Ti<sub>3</sub>Mo<sub>2</sub>WGe<sub>2</sub>Si (Amm2)
functional: HSE06 hybrid DFT
theoretical band-gap energy: 0.00 eV

LiTi2C (Cm)
functional: HSE06 hybrid DFT
theoretical band-gap energy: 0.00 eV

HfMgAl<sub>2</sub> (P4/mmm)
functional: HSE06 hybrid DFT
theoretical band-gap energy: 0.00 eV

lanthanum niobate (I4<sub>1</sub>/a), +1.6% biaxial strain in the (001) plane
functional: r2SCAN+SOC
theoretical band-gap energy: 4.61 eV
measured: unstrained LaNbO4 (monoclinic fergusonite, C2/c): band gap = 4.35 eV (powder, UV-vis diffuse reflectance)

Mg<sub>6</sub>S<sub>5</sub>Te (Cm)
functional: GW (G0W0 from PBE)
theoretical band-gap energy: 3.25 eV

BeCdSe2 (Cm)
functional: DFT-LDA
theoretical band-gap energy: 1.30 eV

Mg<sub>3</sub>ZnO<sub>4</sub> (Pm-3m)
functional: GLLB-SC
theoretical band-gap energy: 4.32 eV

Ta<sub>2</sub>HfW<sub>3</sub> (Cmmm)
functional: HSE06 hybrid DFT
theoretical band-gap energy: 0.00 eV

lead dioxide (Pnnm)
functional: CAM-B3LYP
remark: doubtful
theoretical band-gap energy: 2.49 eV
measured: PbO2 (β, P42/mnm): optical gap = 1.7 eV

rhombohedral PbZrO3 (R3m)
functional: HSE12s
theoretical band-gap energy: 4.33 eV

K<sub>3</sub>Cu<sub>3</sub>P<sub>2</sub> (R-3m), at 1 GPa
functional: HSE06 hybrid DFT
theoretical band-gap energy: 2.08 eV

TiSn2Se6 (C2/m)
functional: HISS
theoretical band-gap energy: 0.74 eV

LiVOsGe (F-43m), on the lattice of LiVOsSi
functional: PBE0
theoretical band-gap energy: 1.56 eV

K<sub>5</sub>H<sub>4</sub>Br (Immm), on the lattice of K5H4Cl
functional: HSE06 hybrid DFT
theoretical band-gap energy: 4.66 eV

Ti2Pd2GeSi (R3m), -1.2% biaxial strain in the (0001) plane
functional: r2SCAN meta-GGA
theoretical band-gap energy: 0.76 eV

In<sub>3</sub>AlP<sub>3</sub>Bi (Cm)
functional: BLYP
theoretical band-gap energy: 0.00 eV

TaIn<sub>3</sub> (I4/mmm)
functional: DFT-LDA
theoretical band-gap energy: 0.00 eV

CsRbIn<sub>2</sub>I<sub>6</sub> (Cm), on the lattice of CsRbIn2Br6
functional: DSH
theoretical band-gap energy: 3.56 eV

Al<sub>3</sub>PSb<sub>2</sub> (I-4m2), -1% biaxial strain in the (110) plane
functional: HSE06 hybrid DFT
theoretical band-gap energy: 1.44 eV

OsSi<sub>4</sub>P<sub>4</sub> (P1), +1.5% uniaxial strain along [010]
functional: TASK
theoretical band-gap energy: 1.94 eV

RbCdSbBr3Cl3 (P1, #1), ε_[100] = -0.8%, uniaxial
functional: AM05
theoretical band-gap energy: 3.15 eV

ZrIr7 (Fm-3m)
functional: OFR2
theoretical band-gap energy: 0.00 eV

KHF2 (R-3m)
functional: DD-r2SCANH
theoretical band-gap energy: 13.30 eV

Ag<sub>2</sub>InGaTe<sub>4</sub> (I-4), at 4 GPa
functional: DFT (PBEsol)
theoretical band-gap energy: 0.42 eV
measured: AgGa0.5In0.5Te2 (alloy, I-42d): band gap = 1.14 eV (film, optical absorption)

IrSnTe (P2<sub>1</sub>/c), -4.5% biaxial strain in the (001) plane
functional: HISS+SOC
theoretical band-gap energy: 0.68 eV

NaAsH2 (Cm)
functional: PBE0
theoretical band-gap energy: 2.89 eV

Y4C2SbAs (P-6m2)
functional: HSE06 hybrid DFT
theoretical band-gap energy: 0.00 eV

AgIn<sub>2</sub>Sn (Cm)
functional: HSE06 hybrid DFT
theoretical band-gap energy: 0.00 eV

Li<sub>2</sub>GaBO<sub>4</sub> (I-4)
functional: HSE06 hybrid DFT
theoretical band-gap energy: 6.60 eV

Fr<sub>4</sub>BiAsSb<sub>4</sub> (Fmm2)
functional: TPSSh
theoretical band-gap energy: 0.79 eV

Na<sub>2</sub>AuCoO<sub>4</sub> (Pm)
functional: mBEEF
theoretical band-gap energy: 1.57 eV

silver aluminum sulfide (P-4m2)
functional: r2SCAN meta-GGA
theoretical band-gap energy: 2.09 eV
measured: AgAlS2 (chalcopyrite, I-42d): band gap = 3.13 eV